Calculations on BaPbSn2O6 (space group P4/mmm, no. 123) with DFT (PBE) yield a unit cell dimension a of 4.159 Å, a c-axis length of 8.308 Å, a density ρ of 7.833 g/cc, a ⟨dNN⟩ of 2.244 Å, a smallest first-neighbour distance of tin of 2.054 Å and a longest Sn–neighbour distance in the first coordination sphere of 2.100 Å.

With RPBE, we obtain for HfSSe (space group P3m1, no. 156) (remark: doubtful: it includes the strain energy of another functional's geometry) a ΔHf of -1.36 eV/atom.

Calculations on ordered GaTe0.5Se0.5 (space group P-3m1, no. 164) (ε_[0001] = -3.6%, uniaxial) with HSE06 hybrid DFT yield a calculated Eg (direct) of 0.840 eV. Measurements on GaTe0.5Se0.5 (alloy, monoclinic, C2/m) find a band gap of 1.8 eV (nanostructure, photoluminescence).

With PBE+D3(BJ), we obtain for VMoS2Se2 (space group P-6m2, no. 187) (at a pressure of 1.5 GPa) a unit cell dimension a of 3.190 Å, a c-axis length of 12.04 Å, a density ρ of 5.775 g/cc, a ⟨dNN⟩ of 2.429 Å, a smallest first-neighbour distance of selenium of 2.453 Å and a longest Se–neighbour distance in the first coordination sphere of 2.453 Å.

Calculations on Al5P4As (space group I-4m2) with DFT (PBE) yield a softest optical mode frequency at q = 0 (negative if unstable) of 86.85 cm-1.

With WC, we obtain for SiSn (space group P3m1) (-1.5% biaxial strain in the (0001) plane) an electronic density of states near the Fermi level (within about 0.2 eV) of 0.194 states/eV per atom.

With DFT-LDA, we obtain for ordered SnS0.5Se0.5 (space group R-3m, no. 166) (in the Pb2SSe lattice) (remark: without LO-TO splitting) a highest-frequency Γ mode without LO–TO splitting of 169 cm-1.

Calculations on Li2PdIn (space group F-43m, no. 216) (ε_[111] = +1%, uniaxial) with PET-OMat-S (machine-learned potential) yield a cell volume per atom of 16.5 Å3/atom.